Computed values

At the TM level, Fe6GaGe (P4/mmm) shows a volume of 11.7 Å³ per atom.
At the r²SCAN level, tetragonal WCo2Pt (I-4m2) (AFM stacking of FM (100) layers) shows a magnetic moment of 0.00 μ_B/atom.
At the r²SCAN level, monoclinic ZrO2 (P21/c) (-1.5% uniaxial strain along [001]) shows a cell length a of 5.150 Å, a unit-cell parameter b of 5.259 Å, a lattice constant c of 5.252 Å, a ρ of 5.826 g/cm³, a mean nearest-neighbour (NN) spacing of 2.091 Å and a min. O–1NN distance of 2.061 Å. As measured, ZrO2 (P21/c) has a = 5.147, b = 5.205, c = 5.319 Å (powder XRD, on the paper's own axes). As measured, unstrained ZrO2 (baddeleyite, P21/c) has a density of 5.7 g/cm³ (specific gravity).
According to BLYP, monoclinic Pd2AlSn (P2_1/c) has a computed band gap Eg of 0.00 eV.